- spinel Mn ferrite: optB88-vdW average volume per atom 10.7 Å3/atom; vs experiment: volume = 10.96 Å³/atom (diffraction)
- Pb3O4 (P42/mbc): r2SCAN0 average volume per atom 18.4 Å3/atom; vs experiment: volume = 18.20 Å³/atom (293 K, diffraction)
- Heusler Mn2VGa: rVV10 average volume per atom 12.4 Å3/atom; vs experiment: volume = 14.15 Å³/atom (diffraction)
- Cd4As2I3 (Pa-3, No. 205): HSE06 average volume per atom 31.9 Å3/atom; vs experiment: volume = 30.46 Å³/atom (diffraction)
- CsCl-type TmAu (Pm-3m, No. 221): PET-OMat (a learned potential that was trained on PBE), at its own relaxed structure and not DFT's average volume per atom 22.4 Å3/atom; vs experiment: volume = 21.80 Å³/atom (diffraction)
- B6P (boron subphosphide) (R-3m, No. 166): vdW-DF3-opt2 average volume per atom 8.7 Å3/atom
- Y5Sn3 (P63/mcm, No. 193): r2SCAN+rVV10 average volume per atom 28.3 Å3/atom; vs experiment: volume = 28.03 Å³/atom (diffraction)
- sillenite Bi12TiO20: revTPSS average volume per atom 15.9 Å3/atom; vs experiment: volume = 16.09 Å³/atom (293 K, diffraction)
- Cs2KMnF6 (Fm-3m, No. 225): revTPSS average volume per atom 19.0 Å3/atom
- NdFeO3 (Pnma): RPBE average volume per atom 12.5 Å3/atom; vs experiment: volume = 11.82 Å³/atom (293 K, diffraction)
- Sm4GaSbS9 (Aea2, No. 41): PBE0 average volume per atom 22.9 Å3/atom; vs experiment: volume = 22.52 Å³/atom (293 K, diffraction)
- CsCuS6 (P-1): HSEsol average volume per atom 25.3 Å3/atom; vs experiment: volume = 25.24 Å³/atom (diffraction)
- C54-titanium disilicide: BLYP average volume per atom 15.0 Å3/atom; vs experiment: volume = 14.14 Å³/atom (diffraction)
- PdIn (Pm-3m, No. 221): HSE06+D3 average volume per atom 16.6 Å3/atom
- titanite-type CaSi2O5 (C2/c, No. 15): r2SCAN+D3 average volume per atom 9.9 Å3/atom; vs experiment: volume = 10.00 Å³/atom (diffraction)
- A15 Nb3Pb: r2SCANh average volume per atom 19.0 Å3/atom; vs experiment: volume = 18.30 Å³/atom (diffraction)
- Tl3TaS4 (I-43m, No. 217): revPBE+D3 (remark: D3 may have made this false) average volume per atom 28.0 Å3/atom; vs experiment: volume = 28.20 Å³/atom (diffraction)
- Cu3SbSe3 (Pnma): OFR2 average volume per atom 20.1 Å3/atom; vs experiment: volume = 20.70 Å³/atom (diffraction)
- Cs2HgSn3S8 (P212121, No. 19): RPBE (remark: it relaxed far from the starting structure) average volume per atom 39.5 Å3/atom; vs experiment: volume = 30.25 Å³/atom (293 K, diffraction)
- B19 TiPt (Pmma): r2SCAN+D4 average volume per atom 15.4 Å3/atom; vs experiment: TiPt (Pm-3m): volume = 16.26 Å³/atom (diffraction)
- Mn2SiO4 (Pnma): r2SCAN average volume per atom 11.5 Å3/atom; vs experiment: volume = 11.61 Å³/atom (diffraction)
- CsCdInTe3 (C2/c, No. 15): B3LYP average volume per atom 44.1 Å3/atom; vs experiment: volume = 39.58 Å³/atom (293 K, diffraction)
- Li2CdGeS4 (Pmn21, No. 31): vdW-DF-cx average volume per atom 21.2 Å3/atom; vs experiment: volume = 21.10 Å³/atom (296 K, diffraction)
- Th3P4-type La3Se4: BEEF-vdW average volume per atom 27.5 Å3/atom; vs experiment: volume = 26.45 Å³/atom (diffraction)